Calculated properties

Q: What does r2SCAN meta-GGA give for beta-Mg3As2 [P-3m1]?
A: The volume is 21.1 A^3/atom.
As measured, Mg3As2 (Pn-3m) has a volume of 22.70 Å³/atom (diffraction).

Q: What does MACE-MPA-0 (machine-learned potential) give for CuOPbS [#47]?
A: The volume is 18.6 A^3/atom.

Q: What does rSCAN give for BiO₄Re [#63]?
A: The volume is 13.3 A^3/atom.
When it is measured, the volume is 13.20 Å³/atom (diffraction).

Task: estimate the PET-MAD-S 1.6 (machine-learned potential) result for MoNbP₃Ta [#156] (+1% biaxial strain in the (0001) plane).
Answer: volume 15.5 A^3/atom